DFT results

Measurements on WN2 (R-3m) find a volume of 13.18 Å³/atom (diffraction). revPBE predicts that tungsten dinitride (P6<sub>3</sub>/mmc, no. 194) has a volume of 9.8 Å³/atom.

PBE gives TiTaAl4 (Amm2) a volume of 16.1 Å³/atom.

PBE gives ZnCdTe<sub>2</sub> (P-4m2, no. 115) (+3.6% biaxial strain in the (001) plane) an energy relative to the unstrained cell of 12.25 meV/atom and a mean in-plane stress, positive in tension of 1.594 GPa.

PBE+U predicts that BaLu<sub>2</sub>Ni<sub>2</sub>O<sub>7</sub> (C2/m, no. 12) has a lattice constant a of 5.521 Å, a lattice constant b of 19.37 Å, a lattice constant c of 5.446 Å and a β of the conventional cell of 90.30 °.

r2SCAN predicts that NbTi<sub>3</sub>O<sub>8</sub> (Pmm2, no. 25) (-1.2% biaxial strain in the (010) plane) has a longest distance from Ti to its first shell of neighbours of 2.034 Å and a strain normal to the (010) plane of 1.367 %.

PBEsol gives CoPd (R-3m) (+2% uniaxial strain along [0001]) a lattice constant a of 2.626 Å, a lattice constant c of 12.94 Å, a density of 10.66 g/cm³, a mean distance to the nearest neighbour of 2.626 Å, a shortest distance from Pd to its first shell of neighbours of 2.626 Å and a longest distance from Pd to its first shell of neighbours of 2.636 Å.

AM05 gives TaNbMoP<sub>3</sub> (R3, no. 146) a density of states within about 0.2 eV of the Fermi level of 0.415 states/eV per atom.

LDA gives a freestanding sheet of Hf<sub>2</sub>ZrSnSe<sub>8</sub> (-0.5% biaxial strain in its plane) a work function of 5.78 eV.

HSE06 predicts that a freestanding sheet of Sn<sub>3</sub>S<sub>5</sub>Se has a calculated smallest direct gap of 1.931 eV.

In the lab, CaS (Fm-3m) shows a volume of 23.03 Å³/atom (diffraction). r2SCAN gives rock-salt calcium sulfide a volume of 23.2 Å³/atom.

PBE+U gives Fe<sub>3</sub>TeO<sub>6</sub> (R-3, no. 148) a lattice constant a of 8.772 Å and a lattice constant c of 10.87 Å.

revTPSS predicts that Pd<sub>3</sub>Ni<sub>3</sub>GeSi<sub>2</sub> (P-6, no. 174) (-3% biaxial strain in the (0001) plane) has a density of states within about 0.2 eV of the Fermi level of 0.270 states/eV per atom and a mean in-plane stress, positive in tension of -5.076 GPa.